First-principles data

In experiments on Nd (P63/mmc), the volume is 34.18 Å³/atom (diffraction). fcc Nd (space group Fm-3m) (no spin) was studied in r2SCAN, where its cell volume per atom equals 35.5 Å3/atom.